Simulation summary

Task: estimate the DFT (PBEsol) result for B1 Be2 F2 O3 Rb1 (R32) ((0001)-plane biaxial strain: -1.2%).
Answer: a-axis lattice constant 4.395 Å, c lattice constant 20.10 Å, ρ_calc 2.968 g/cm^3, mean nearest-neighbour distance 1.606 Å, shortest bond length from F to its first coordination sphere 1.538 Å and longest F bond length in the first coordination shell 1.538 Å
In the lab, unstrained B1 Be2 F2 O3 Rb1 (R32) shows a = 4.434, c = 19.758 Å (single crystal, X-ray diffraction).

Q: What does DFT (PBEsol) give for As1 Nb2 P3 Ta2 (Pmm2) (+2.4% uniaxial deformation along [100])?
A: The energy relative to the unstrained structure is 6.818 meV per atom and the σ_uniaxial (tensile > 0) is 5.822 GPa.

Task: estimate the DFT (PBE) result for Bi2 Pt3 Se2 (I213) (+1% uniaxial deformation along [110]).
Answer: near-Fermi-level density of states (DOS, window half-width ≈ 0.4 eV) 0.278 states/eV per atom, energy relative to the unstrained structure 0.225 meV per atom and σ_uniaxial (tensile > 0) 0.317 GPa

Q: What does DFT (r2SCAN) give for Bi1 O4 Sb1 (Cmmm)?
A: The min. optical phonon freq. at Γ (imag. as negative) is 72.58 cm⁻¹.

Q: What does GFN1-xTB (tight binding) give for As2 In3 P1 (I-4m2)?
A: The cell volume per atom is 28 Å3/atom.

Q: What does DFT (PBE) give for Ge1 O3 Sn1 (Amm2)?
A: The formation energy per atom is -1.2 eV/atom.

Q: What does PET-OMat-S (machine-learned potential) give for MnFe3 (R-3m) (remark: without LO-TO splitting)?
A: The ω_max(Γ) is 323 cm⁻¹.

Task: estimate the EAM (force field) result for Cu (Fd-3m).
Answer: cell volume per atom 13 Å3/atom
When Cu (Fm-3m) is measured, the volume is 11.81 Å³/atom (diffraction).

Task: estimate the PET-OMat-S (machine-learned potential) result for Al2 Ti1 (Cmmm) (-2.4% uniaxial deformation along [100]).
Answer: cell volume per atom 16 Å3/atom
When unstrained Al2 Ti1 (Cmmm) is measured, the volume is 16.09 Å³/atom (diffraction).

Task: estimate the PET-OMAD-S (machine-learned potential) result for Ni3 Pd2 Pt1 Si3 (Amm2) ((010)-plane biaxial strain: +0.8%).
Answer: energy relative to the unstrained structure 1.189 meV per atom and mean in-plane stress (negative in compression) 1.851 GPa

Q: What does SCAN give for TiTaN2 (P-6m2) (at 4 GPa)?
A: The near-Fermi-level density of states (DOS, window half-width ≈ 0.2 eV) is 0.416 states/eV per atom and the mean magnitude of the group velocity on the Fermi surface is 4.008 10⁵ m/s.

Task: estimate the DFT (PBE) result for C15 NbCr2 (Fd-3m) (+1% biaxial strain in the (111) plane).
Answer: a-axis lattice constant 6.962 Å, ρ_calc 7.753 g/cm^3, mean nearest-neighbour distance 2.583 Å, shortest bond length from Nb to its first coordination sphere 2.860 Å, longest Nb bond length in the first coordination shell 3.028 Å and relative change in the (111) interplanar spacing -1.091 %
Measurements on unstrained NbCr2 (C15, Fd-3m) find a density of 7.7 g/cm³ (298 K). Measurements on unstrained NbCr2 (MgCu2 type, Fd-3m) find a = 6.99 Å.